With PET-OMat-S (machine-learned potential), we obtain for Se_P (site 2 of 2) in InGa₂PAs₂ (space group P3m1) (substituted fraction x = 1/8) a substitution energy E_sub of -0.2 eV.
With r²SCAN+rVV10, we obtain for the (100) surface of SrZnOTe (space group Cmc21) (6.4 Å film) a valence band maximum below the vacuum level of 5.0 eV.
Calculations on Cd4ZnS4Se (space group R3m) with sX-LDA yield a theoretical energy gap of 1.7 eV.
Calculations on the (11-20) surface of CaPtP (space group P-6m2) (10.0 Å film) with v2-sregTM (remark: doubtful) yield an electronic density of states near the Fermi level (within about 0.2 eV) of 0.402 states/eV per atom.
With HSE06 hybrid DFT, we obtain for AgBC4P3N (space group R3m) a theoretical energy gap of 4.3 eV.
Calculations on the MgCd₂O₃(010) surface (space group Cc) (film thickness 10.4 Å) with r2SCAN meta-GGA yield a theoretical energy gap of 1.4 eV.
With HSE12, we obtain for MgZnS₂ (space group P3m1) a theoretical energy gap of 4.0 eV.
With PET-OMat-S (machine-learned potential), we obtain for ScPt₅Zn₄ (space group P4/mmm) a B_0 of 164 GPa.
With SOGGA, we obtain for the YbZnSn(10-10) surface (space group P6₃mc) (film thickness 11.9 Å) a work function Φ of 4.3 eV.
Calculations on Ge_Bi in BaLaNiBiO₆ (space group Cm) (substituted fraction x = 1/4) with HSE06 hybrid DFT yield a theoretical widest DOS gap near the Fermi level E_F of 1.153 eV, a theoretical occupied-unoccupied gap of 0.000 eV, a total spin moment m_s of the cell of 7 Bohr magnetons and a largest single-site spin moment (m_max) of 1.629 Bohr magnetons.
Calculations on Nb_Hf in Hf₂Cr₃Si (space group P6₃/mmc) (substituted fraction x = 1/12) with optB88-vdW (remark: doubtful: it includes the strain energy of another functional's geometry) yield a substitution energy E_sub of 0.1 eV.
Calculations on Hg_Ag (8-fold site) in Ag₂ZnAlF₇ (space group Imma) (substituted fraction x = 1/8) with MACE-MPA-0+D3(BJ) (machine-learned potential) yield a substitution energy E_sub of 0.4 eV.
In experiments on PbO2 (P42/mnm), the volume is 13.87 Å³/atom (diffraction). With r²SCAN+rVV10, we obtain for PbO₂ (space group C2/m) a V/N of 14 Å³ per atom.
Calculations on Al_Zn in HfIr₂Zn (space group Fm-3m) (substituted fraction x = 1/8) with r2SCAN meta-GGA yield a lattice parameter along the a axis of 6.272 angstrom, a ⟨d_NN⟩ (dopant site, 8-fold coordination) of 2.686 angstrom and a ΔV_atom/V_atom of 0.102 %.
Calculations on F substituting for O (1-fold site) in SrCaS2O8 (space group P-3m1) (1 in 24) with AM05 yield a total spin moment m_s of the cell of 1 Bohr magnetons and a largest single-site spin moment (m_max) of 0.274 Bohr magnetons.
With DFT (PBEsol), we obtain for W₂Mo₈AlNi (space group P-1) a V/N of 15 Å³ per atom.
Calculations on the (010) surface of Ca3Mg2Ga (space group Cmmm) (16.1 Å film) with r²SCAN+SOC yield a work function Φ of 3.0 eV.
With HSE06 hybrid DFT, we obtain for the SrAg₅In(100) surface (space group I-4m2) (film thickness 3.6 Å) (remark: doubtful) an electronic density of states near the Fermi level (within about 0.2 eV) of 0.367 states/eV per atom.
Calculations on Zn_Ga (4-fold site) in Ga₃S₄ (space group I4₁/amd) (substituted fraction x = 1/12) with PET-OMat-S (machine-learned potential) yield a substitution energy E_sub of -0.8 eV.
With rev-vdW-DF2, we obtain for Bi_Te in Ga₂TeSe (space group P6₃mc) (+0.8% biaxial strain in the (0001) plane, 1/8 doping) a substitution energy E_sub of 1.3 eV.
Calculations on In₃As₂Sb (space group Cmc2₁) with MACE-MPA-0 (machine-learned potential) yield a Debye temperature from elastic constants of 200.0 K.
Calculations on the (100) surface of BaPt2Zn4 (space group P42/mnm) (11.8 Å film) with r2SCAN meta-GGA yield an electronic density of states near the Fermi level (within about 0.2 eV) of 0.334 states/eV per atom.
Calculations on Ga₈S₈TeSe₃ (space group Pmm2) with r2SCAN meta-GGA yield a direction-averaged hole mass m_h (harmonic mean) of 2.048 m_e and an E_mix (ref. Ga₂S₂Te and Ga₂S₂Se, both I41md) of 1.958 meV atom⁻¹.
Calculations on the (10-10) surface of HfRhGe (space group P-62m) (22.7 Å film) with DFT (PBEsol) yield a theoretical energy gap of 0.0 eV.
Calculations on Co_Si in ZrNi₂Si₂ (space group I4/mmm) (substituted fraction x = 1/10) with r2SCAN meta-GGA yield an electronic density of states near the Fermi level (within about 0.4 eV) of 0.637 states/eV per atom.
With PBEsol+SOC, we obtain for BaAg₂SiSe₂Te₂ (space group Fmm2) (remark: doubtful: it includes the strain energy of another functional's geometry) an E_f of -0.6 eV per atom.
With MVS, we obtain for a (010) film of Ca6Pt5Ag (about 7 Å thick ({110} on the underlying cubic axes)) (remark: doubtful) a work function Φ of 3.0 eV.
Calculations on a neutral Sn vacancy (site 2 of 3) in Sn3Si7 (space group Imm2) (30-atom cell) with DFT (PBEsol) yield an electronic density of states near the Fermi level (within about 0.4 eV) of 0.176 states/eV per atom.
With PBEsol+DMFT, we obtain for the (100) surface of Fe3Ni2 (space group Pmna) (4.0 Å film) a maximum PM-phase persistent d-shell moment of 2.449 Bohr magnetons and a maximum instantaneous local moment of a d shell of 2.710 Bohr magnetons.
As measured, Ti (P63/mmc) has a mean surface energy of 1.7 J/m². Calculations on the Ti(11-20) surface (space group R-3m) (film thickness 5.8 Å) with DFT (PBEsol) yield a surface energy γ of 2.0 J/m2.
Calculations on the Ni₇In₃(100) surface (space group C2/m) (film thickness 6.5 Å) with r2SCAN meta-GGA yield an electronic density of states near the Fermi level (within about 0.2 eV) of 1.078 states/eV per atom.
Calculations on neutral V_Ho in HoCu₂Si₂ (space group I4/mmm) (25-atom simulation cell, with respect to the elemental phases) with r2SCAN meta-GGA yield an E_form of 4.6 eV.